Benchmark for C4H7NO5 (P212121)

### Volume
| source | value | notes |
|---|---|---|
| r2SCAN+rVV10 | 7.98 Å³/atom | calculated |
| experiment | 8.44 Å³/atom | 293 K, diffraction |